SiGe7 (space group No. 156) by DFT (PBEsol) -> volume 22.9 Å³ per atom
CrRh3 (space group Pm-3m) by DFT (PBE) -> volume 13.7 Å³ per atom
TiSi4C5 (space group I-4m2) by GFN1-xTB (tight binding) -> volume 11.3 Å³ per atom
Mo4SSe7 (space group Cm) by PBE+D3(BJ) -> volume 19.4 Å³ per atom
GaAlAsSb (space group R3m), -2% biaxial strain in the (0001) plane by PET-OMat-S (machine-learned potential) -> volume 26.3 Å³ per atom
O3-NaCoO2 (space group R-3m), at 15 GPa by MACE-MPA-0 (machine-learned potential) -> volume 9.0 Å³ per atom
1T-PtSe2 (space group P-3m1) by PBE+D3(BJ) -> volume 19.8 Å³ per atom; vs experimental value: volume 20.18 Å³/atom (diffraction)
Ga2SrP2 (space group No. 194) by PET-OMAD-S (machine-learned potential) -> volume 21.8 Å³ per atom
Ga2In2S2TeSe (space group No. 143) by PET-MAD-S 1.6+D3(BJ) (machine-learned potential) -> volume 26.7 Å³ per atom
WHfGeSiO8 (space group No. 2) by PET-MAD-S 1.6 (machine-learned potential) -> volume 10.1 Å³ per atom
TaNaN2 (space group No. 166) by DFT (r2SCAN) -> volume 14.0 Å³ per atom
Sn2CuCdO6 (space group No. 146) by DFT (PBEsol) -> volume 12.1 Å³ per atom